Simulation summary

According to r2SCAN+rVV10, triclinic Ag$_2$HgGeSeS$_3$ (space group P1, triclinic) has a bulk modulus of 45 GPa.
According to r2SCAN+rVV10, tetragonal Mg$_2$IrAg intermetallic (space group P4/mmm, tetragonal) has a bulk modulus of 102 GPa.
At the r2SCAN level, rhombohedral LaBN$_2$ (space group R$\bar{3}$c, rhombohedral) shows a bulk modulus of 144 GPa.
According to r2SCAN, GeSeS (space group P21/c) has a bulk modulus of 9 GPa.
According to r2SCAN, L21 ScNi$_2$Sn has a bulk modulus of 142 GPa.
According to r2SCAN+rVV10, cubic RhAsPo (space group P2$_1$3, cubic) has a bulk modulus of 123 GPa.
According to r2SCAN+rVV10, hexagonal cesium molybdenum telluride Cs$_3$Mo$_{15}$Te$_{17}$ (space group P6$_3$/m, hexagonal) has a bulk modulus of 35 GPa.
At the r2SCAN+rVV10 level, beta-Al2TiO5 (space group Cmcm) shows a bulk modulus of 206 GPa.
According to r2SCAN, Ag2Te4O11 (space group P-1) has a bulk modulus of 92 GPa.
According to r2SCAN+rVV10, rhombohedral GaGeTe (gallium germanium telluride) (space group R$\bar{3}$m, rhombohedral) has a bulk modulus of 33 GPa.
According to r2SCAN, hexagonal Li$_2$CaAu$_3$ intermetallic (space group P6$_3$/mmc, hexagonal) has a bulk modulus of 57 GPa.
At the r2SCAN+rVV10 level, Tm3PtAg2 (space group P-3m1) shows a bulk modulus of 100 GPa.
At the r2SCAN level, SmMnO3 (space group Pnma) shows a bulk modulus of 163 GPa. When it is measured, the bulk modulus is 149 GPa (orthorhombic perovskite, 300 K, synchrotron powder XRD in diamond anvil cell).
At the r2SCAN level, rhombohedral magnesium indium sulfide Mg$_3$In$_2$S$_6$ (space group R3, rhombohedral) shows a bulk modulus of 37 GPa.
At the r2SCAN+rVV10 level, hexagonal thallium scandium nitride TlSc$_3$N$_2$ (space group P6$_3$/mmc, hexagonal) shows a bulk modulus of 134 GPa.
At the r2SCAN+U level, triclinic iron titanium oxide Fe$_7$Ti$_3$O$_{15}$ (space group P$\bar{1}$, triclinic) shows a bulk modulus of 194 GPa.